Task: estimate the r²SCAN result for CaMgMnP2 (P3m1).
Answer: atomic volume 20.7 A^3/atom

Q: What does r²SCAN give for Ca4HfAs4 (Pnma)?
A: The atomic volume is 26.8 A^3/atom.

In experiments on DyCrO3 (Pnma), the volume is 10.97 Å³/atom (diffraction).
Q: What does r2SCAN+U give for DyCrO3 (R3c)?
A: The atomic volume is 11.1 A^3/atom.

Task: estimate the r²SCAN result for Y3N (I4/mmm).
Answer: atomic volume 23.6 A^3/atom